Simulation summary

## Ga7Te10 [R32], Pb dopant on a Te site
the study of a defect (r2SCAN+rVV10, against HSE06's band edges) results
defect's formation energy in mid-gap, under the growth that favours it: 1.30 eV

## CdGe2MgP4 [I-4], Ga dopant on a Ge site
r2SCAN, against HSE06's band edges results
defect's donor level, below the conduction-band bottom: 2.04 eV
defect's deepest level, from the nearer band edge: 0.14 eV
defect's acceptor level, above the valence-band top: 0.14 eV

## Ga3S6Sc [R3]
HSE06 results
computed band gap: 1.99 eV

## Ag2GaInSe4 [I-4]
an optimally tuned hybrid with spin-orbit coupling results
computed band gap: 1.40 eV
lab value: AgGa0.5In0.5Se2 (alloy, I-42d): band gap = 1.4 eV (optical transmission edge)

## L12 FeNi3 [Pm-3m], double counting: fixed, kelvin: 600
r2SCAN+DMFT at 600 K with a fixed double counting results
magnetic ions' share of the states at the poorer edge of the gap by DMFT, taken as 0 if there is no gap or a wide band sets it: 0.00 %

## Ba4BiInO8 [Cmmm]
r²SCAN results
magnetic moment: 0.00 μB per atom

## AuGe4K3 [Pmmn]
r2SCAN+rVV10 results
bulk modulus: 24 GPa

## BNZr2 [Cmcm], interstitial Si atom
r²SCAN results
change of the cell's net moment with one Si atom added: 0.00 μB

## BaNb4O32P8Rb3 [C2/m]
PBEsol results
formation energy: -2.52 eV per atom

## GeLaPd2 [Pnma]
r²SCAN results
magnetic moment: 0.00 μB per atom

## Ge2Hf2Nb(210) surface [P4/mbm]
r²SCAN results
work function: 4.11 eV

## CuOSc3 [Pm-3m]
r2SCAN+rVV10 results
volume: 16.0 Å³ per atom

## In2TeSe4 [I4/m]
a fit to the RPA's screening (on r2SCAN's bands) results
inverse range of the screening: 1.18 Å⁻¹

## hexagonal niobium disilicide(11-22) surface
r²SCAN results
surface energy: 2.22 J/m²

## chalcopyrite CdSnP2 [I-42d]
r²SCAN results
energy of the cheapest swap of two unlike atoms: 0.96 eV

## AgW31 [Fm-3m]
r²SCAN results
formation energy: 0.08 eV per atom